Computed values

Q: What does HSE06 hybrid DFT give for Cu2AgAsS4 (No. 31)?
A: The average volume per atom is 20 A^3/atom.

Q: What does r2SCAN+rVV10 give for BeAg2SiS4 (No. 7)?
A: The average volume per atom is 19 A^3/atom.

Task: estimate the r2SCAN meta-GGA result for Sb5Se (Cm).
Answer: average volume per atom 30 A^3/atom

Task: estimate the r2SCAN meta-GGA result for Ir3Y4Ge (No. 25).
Answer: average volume per atom 22 A^3/atom

Task: estimate the r2SCAN meta-GGA result for Zn11Ca (No. 141).
Answer: average volume per atom 15 A^3/atom

Q: What does r2SCAN+rVV10 give for ordered SnSe0.25S0.75 (No. 2)?
A: The average volume per atom is 25 A^3/atom.

Task: estimate the r2SCAN+rVV10 result for MgAg2GeO4 (No. 7).
Answer: average volume per atom 14 A^3/atom

Task: estimate the r2SCAN+rVV10 result for MnP-type palladium monogermanide.
Answer: average volume per atom 16 A^3/atom
Experiment gives it a volume of 15.75 Å³/atom (diffraction).